First-principles data

- trirutile CoSb<sub>2</sub>O<sub>6</sub>: r2SCAN volume per atom 11 Å3/atom [experimental value: volume = 11.14 Å³/atom (diffraction)]
- V<sub>2</sub>CuLiO<sub>6</sub> (R3), temperature: 300, bands: hse06, carriers: electrons, doping: 19: strained cells' levels (r²SCAN, without spin-orbit coupling) electron deformation potential 0.9 eV